First-principles data

Compound & Space group & System & Functional & Result & measured \\
\hline
SnGe & P6$_3$mc, no. 186 & - & r2SCAN & lattice constant a 4.325 Å; lattice constant c 14.20 Å; density 5.526 g/cm³; mean distance to the nearest neighbour 2.649 Å & - \\
delafossite PdCoO$_2$ & R$\bar{3}$m, no. 166 & under 7.5 GPa pressure & r2SCAN & lattice constant a 2.789 Å; lattice constant c 17.66 Å; density 8.265 g/cm³; mean distance to the nearest neighbour 1.902 Å; shortest distance from O to its first shell of neighbours 1.875 Å; longest distance from O to its first shell of neighbours 1.981 Å & PdCoO2 (delafossite 3R, R-3m) at ambient pressure: a = 2.831, c = 17.746 Å (hexagonal setting, powder X-ray diffraction) \\
As4Se3 & Pnma & - & r2SCAN+D3(BJ) & lattice constant a 9.483 Å; lattice constant b 7.987 Å; lattice constant c 10.50 Å; density 4.481 g/cm³; mean distance to the nearest neighbour 2.360 Å & a = 9.46, b = 7.97, c = 10.47 Å (on the paper's own axes) \\
Zn$_2$SeTe & P3m1, no. 156 & under 0.5 GPa pressure & HSE06 & lattice constant a 4.174 Å; lattice constant c 20.54 Å; density 5.424 g/cm³; mean distance to the nearest neighbour 2.529 Å; shortest distance from Zn to its first shell of neighbours 2.463 Å; longest distance from Zn to its first shell of neighbours 2.657 Å & - \\
ZrSSe & P3m1, no. 156 & under 1.5 GPa pressure & r2SCAN+D3(BJ) & lattice constant a 3.701 Å; lattice constant c 5.850 Å; density 4.840 g/cm³; mean distance to the nearest neighbour 2.594 Å; shortest distance from S to its first shell of neighbours 2.551 Å; longest distance from S to its first shell of neighbours 2.551 Å & - \\
Pb$_5$SSe$_2$Te$_2$ & I4mm, no. 107 & - & HSE06 & lattice constant a 4.443 Å; lattice constant c 31.87 Å; density 7.817 g/cm³; mean distance to the nearest neighbour 2.966 Å & - \\
Be$_3$ZnSe$_4$ & P$\bar{4}$3m, no. 215 & under 12 GPa pressure & r2SCAN & lattice constant a 5.083 Å; density 5.162 g/cm³; mean distance to the nearest neighbour 2.184 Å; shortest distance from Be to its first shell of neighbours 2.166 Å; longest distance from Be to its first shell of neighbours 2.166 Å; change in volume -11.59 % & - \\
CoAlSi & P2$_1$/m, no. 11 & - & r2SCAN & lattice constant a 4.537 Å; lattice constant b 3.866 Å; lattice constant c 4.837 Å; density 4.710 g/cm³; mean distance to the nearest neighbour 2.301 Å; β of the conventional cell 108.7 ° & - \\